orthorhombic Y4Bi3Sb (Cmmm)
functional: PET-OMat-S (machine-learned potential)
remark: without LO-TO splitting
highest-frequency Γ mode without LO–TO splitting: 165 cm⁻¹

monoclinic W5Ta4 (C2/m)
functional: DFT (r2SCAN)
remark: without LO-TO splitting
highest-frequency Γ mode without LO–TO splitting: 203 cm⁻¹

tetragonal Ta2VMoGa2 (P-4m2)
functional: DFT (r2SCAN)
remark: without LO-TO splitting
highest-frequency Γ mode without LO–TO splitting: 303 cm⁻¹

tetragonal vanadium phosphide (I41md)
functional: DFT-PBEsol
remark: without LO-TO splitting
highest-frequency Γ mode without LO–TO splitting: 410 cm⁻¹

orthorhombic dicalcium cuprate (Immm), +1.5% uniaxial strain along [001]
functional: DFT-PBEsol
remark: without LO-TO splitting
highest-frequency Γ mode without LO–TO splitting: 675 cm⁻¹
experiment: unstrained Ca2CuO3 (Immm): highest zone-centre phonon 670 cm⁻¹ (powder, FTIR transmission)

In3Ga2AlP6 (P-4m2)
functional: GFN1-xTB (tight binding)
remark: without LO-TO splitting
highest-frequency Γ mode without LO–TO splitting: 385 cm⁻¹

hexagonal hafnium orthosilicate (P63mc), on the lattice of TiSiO4
functional: GAM
remark: without LO-TO splitting
highest-frequency Γ mode without LO–TO splitting: 1286 cm⁻¹
experiment: unstrained HfSiO4 (I41/amd): highest zone-centre phonon 1022 cm⁻¹ (powder, Raman spectroscopy)

rhombohedral Sn2HfSiO6 (R3), -1% biaxial strain in the (0001) plane
functional: rVV10
remark: without LO-TO splitting
highest-frequency Γ mode without LO–TO splitting: 680 cm⁻¹

tetragonal platinum monosulfide (P42/m), -4.5% uniaxial strain along [110]
functional: GFN1-xTB (tight binding)
remark: without LO-TO splitting
highest-frequency Γ mode without LO–TO splitting: 373 cm⁻¹

Mn2GaC MAX phase (P63/mmc)
functional: DFT-PBEsol
remark: without LO-TO splitting
highest-frequency Γ mode without LO–TO splitting: 655 cm⁻¹

rhombohedral SrLaAsS (R3m), +5.4% shear strain between [11-20] and [0001]
functional: DFT (r2SCAN)
remark: without LO-TO splitting
highest-frequency Γ mode without LO–TO splitting: 220 cm⁻¹

TiSnPtS6 (R3)
functional: rVV10
remark: without LO-TO splitting
highest-frequency Γ mode without LO–TO splitting: 318 cm⁻¹

YTeBr (Pmmn), +2% biaxial strain in the (001) plane
functional: r2SCAN+D3(BJ)
remark: without LO-TO splitting
highest-frequency Γ mode without LO–TO splitting: 193 cm⁻¹

orthorhombic Hf2SSeTe2 (Imm2)
functional: DFT (r2SCAN)
remark: without LO-TO splitting
highest-frequency Γ mode without LO–TO splitting: 255 cm⁻¹

orthorhombic stannous oxide (Pmn21), +2% biaxial strain in the (001) plane
functional: DFT (LDA)
remark: doubtful: it relaxed to a cell whose proportions differ from the given one's by over 8%; without LO-TO splitting
highest-frequency Γ mode without LO–TO splitting: 480 cm⁻¹

monoclinic Rb2ZrCl2Br4 (C2/m)
functional: PET-MAD-S 1.6+D3(BJ) (machine-learned potential)
remark: without LO-TO splitting
highest-frequency Γ mode without LO–TO splitting: 313 cm⁻¹

rhombohedral LuGaF6 (R-3)
functional: hybrid DFT (HSE06)
remark: without LO-TO splitting
highest-frequency Γ mode without LO–TO splitting: 650 cm⁻¹

trigonal PdAuNiSn2 (P3m1)
functional: SevenNet-0 (machine-learned potential)
remark: without LO-TO splitting
highest-frequency Γ mode without LO–TO splitting: 179 cm⁻¹

rocksalt zirconium monocarbide (Fm-3m), +1% uniaxial strain along [111]
functional: HSEsol
remark: without LO-TO splitting
highest-frequency Γ mode without LO–TO splitting: 428 cm⁻¹
experiment: unstrained ZrC (Fm-3m): zone-centre TO phonon 13 THz (zone-centre optical mode, TO and LO not distinguished)

geikielite (MgTiO3) (R-3), -4.5% uniaxial strain along [0001]
functional: DFT-PBEsol
remark: without LO-TO splitting
highest-frequency Γ mode without LO–TO splitting: 709 cm⁻¹
experiment: unstrained MgTiO3 (R-3): highest zone-centre phonon 714 cm⁻¹ (powder, 293 K, Raman spectroscopy)

monoclinic Cd3In2GaP3Se3 (Cm), +1.6% biaxial strain in the (010) plane
functional: PET-OMat-S (machine-learned potential)
remark: without LO-TO splitting
highest-frequency Γ mode without LO–TO splitting: 317 cm⁻¹

Rb2SnCl4Br2 (I4/mmm)
functional: DFT (r2SCAN)
remark: without LO-TO splitting
highest-frequency Γ mode without LO–TO splitting: 298 cm⁻¹

trigonal HfMn2O6 (P-31m)
functional: DFT (r2SCAN)
remark: not the ground state; without LO-TO splitting
highest-frequency Γ mode without LO–TO splitting: 776 cm⁻¹

cubic CdAu2Sn (Fm-3m)
functional: PET-OMat-S (machine-learned potential)
remark: without LO-TO splitting
highest-frequency Γ mode without LO–TO splitting: 90 cm⁻¹